Computed values

Cu3Au-type Cu3Pd / PBEsol / volume 12.2 Å³ per atom [measured: volume 12.56 Å³/atom (diffraction)]